At the PBEsol level, Ga on the Sn site (Ga_Sn) in strontium tin sulfide Sr2SnS4 (space group Ama2, No. 40) (1-in-4 replacement) shows a theoretical largest energy gap near the Fermi level of 2.425 eV and a theoretical energy gap between occupied and unoccupied states of 0.000 eV.
At the SevenNet-l3i5 (machine-learned potential) level, the (001) surface of thorium cerium oxide Th2CeO6 (space group Immm, No. 71) (17.5 Å thick) shows a surface energy of 1.16 J/m2.
At the rev-vdW-DF2 level, SnSiGe2 (space group R3m) (remark: doubtful) shows a density of electronic states g(E) within roughly 0.2 eV on either side of the Fermi level of 0.061 states/eV per atom.
At the PBEsol level, neutral As on the P site (As_P) in InGaPAs (space group Pmm2, No. 25) (pure-element reservoirs, 32-atom supercell) shows a defect formation energy of 0.09 eV.
According to LDA, the (11-20) surface of Sn2AsI (space group R-3m, No. 166) (6.4 Å thick) has a density of electronic states g(E) within roughly 0.2 eV on either side of the Fermi level of 0.353 states/eV per atom.
According to optB88-vdW, the (110) surface of gallium tantalum oxide GaTaO4 (space group I41/amd, No. 141) (9.1 Å thick) has a theoretical min. direct gap of 3.358 eV.
At the PBEsol level, a nanosheet of Al8Te4Se3S (remark: doubtful) shows an electron affinity of 3.78 eV.
According to LDA, Pb on the Al site (Pb_Al) (site 2 of 3) in ordered Ga0.5Al0.5P (space group P3m1, No. 156) (1-in-9 replacement) (remark: doubtful: it includes the strain energy of another functional's geometry) has an energy of substitution of 2.57 eV.
At the PBEsol level, C11b NbSi2 shows a cell length a of 3.256 Å and a unit cell dimension c of 8.205 Å.
At the PBE level, the (100) surface of lithium lanthanum vanadium oxide LiLaVO4 (space group P4/nmm, No. 129) (3.8 Å thick) shows an average nearest-neighbor distance of 1.929 Å, a slab thickness between the outermost nuclei of 4.206 Å and a minimum distance between any two atoms of 1.757 Å.
At the PBEsol level, the (110) surface of Mn3Si (space group Fm-3m) (7.9 Å film) shows a spin polarisation in the vicinity of the Fermi level of 12.26 %.
According to MACE-MPA-0 (machine-learned potential), MgAl intermetallic (space group R-3m, No. 166) has a formation energy per atom of 0.03 eV per atom.
At the PBEsol level, the (010) surface of InAlPAs (space group Pm) (6.1 Å film) shows an E_vac − E_VBM of 5.29 eV.
At the r2SCAN level, neutral Fe on the Al site (Fe_Al) (14-fold site) in ThFe4Al8 intermetallic (space group C2/m, No. 12) (simulation box of 26 atoms) shows a density of electronic states g(E) within roughly 0.4 eV on either side of the Fermi level of 0.508 states/eV per atom, a spin polarisation in the vicinity of the Fermi level of -36.14 %, a net spin magnetisation per cell of 17.76 μB and a maximum spin magnetic moment on a single atom of 2.856 μB.
At the r2SCAN level, a (11-20) slab of manganese antimonide MnSb (about 8 Å thick, with titanium in place of the outermost manganese) (remark: doubtful) shows a work function φ of 4.34 eV.
According to PBE, diamond-cubic Ge (space group Fd-3m) has a volume of 23.9 Å³ per atom. Measurements on Ge (Fd-3m) find a volume of 22.63 Å³/atom (diffraction).
According to HSE03, neutral Ga on the As site (Ga_As) (site 1 of 6) in gallium aluminum arsenide GaAl5As6 (space group P3m1, No. 156) (simulation box of 48 atoms) (remark: doubtful) has a net spin magnetisation per cell of 0.500 μB and a maximum spin magnetic moment on a single atom of 0.102 μB.
According to PBE, the strontium hafnium ruthenium oxide Sr2HfRuO6 (space group P4/mmm, No. 123) has a density of electronic states g(E) within roughly 0.4 eV on either side of the Fermi level of 0.271 states/eV per atom, a spin polarisation in the vicinity of the Fermi level of -46.16 % and a maximum spin magnetic moment on a single atom of 1.393 μB.
At the PBEsol+D3 level, Zn on the In site (Zn_In) (site 6 of 6) in In6P5Sb (space group Pm, No. 6) (1-in-12 replacement) (remark: doubtful: it includes the strain energy of another functional's geometry) shows an energy of substitution of 0.24 eV.
According to PBE, Y2OTe2 (space group P-6m2, No. 187) has a volume of 27.9 Å³ per atom.
At the optB88-vdW level, LiMg2Pt intermetallic (space group Fm-3m, No. 225) shows a density of electronic states g(E) within roughly 0.4 eV on either side of the Fermi level of 0.328 states/eV per atom.
At the rVV10 level, the (001) surface of rock salt ZrN (6.8 Å thick) (remark: doubtful: it includes the strain energy of another functional's geometry) shows a surface energy of 1.62 J/m2.
At the r2SCAN level, SnSi2C3 (space group Cmc21) shows a formation energy per atom of 0.02 eV per atom.
According to PBE, a nanosheet of orthorhombic GeSe (1-layer) has an electron affinity of 3.39 eV. Experimentally, GeSe (Pnma) has an electron affinity of 4.27 eV (ionisation energy less the band gap).